Compound, Symmetry, System, Method, Remark, Result, experimental value
Sn2Sb2Te5, P-3m1, -, r2SCAN+rVV10, -, formation energy -0.20 eV/atom, -
Ca4MnS5, I-4, -, r2SCAN+rVV10, the magnetic order is undecided, magnetic moment per atom 0.50 μB per atom, -
brannerite-type CuV2O6, C2/m, -, r2SCAN+U, -, largest local moment 0.72 μB; magnetic polarization J 0.00 T; energy of the lowest non-ferromagnetic order relative to the ferromagnetic state -3 meV per magnetic atom, "CuV2O6 (triclinic, P-1): ordered moment = 0.7 μB (for Cu, 0 K, powder neutron diffraction with NMR extrapolation)"
pyrite-type PbO2, Pa-3, -, "Meep, on r2SCAN", -, 365 nm extinction ratio as a wire-grid polarizer 9.3 dB; 365 nm transmittance as a wire-grid polarizer 80 %, -
SrMgCl4, I41/a, (112) surface, r2SCAN, -, surface energy γ 0.29 J m⁻², -
Ce6MgS12, R-3, -, r2SCAN+rVV10, -, calculated density 4.42 g/cc; decomposition energy (negative if stable) 77 meV per atom; cohesive energy per atom 5.47 eV/atom; Fermi-level density of states 1.14 per eV per atom, -
Rb2PO3F, Pnma, -, HSE06+D3, -, calculated band gap 6.38 eV, -
ordered Sb2Se0.75S2.25, P-1, -, r2SCAN+rVV10, -, formation energy -0.31 eV/atom, -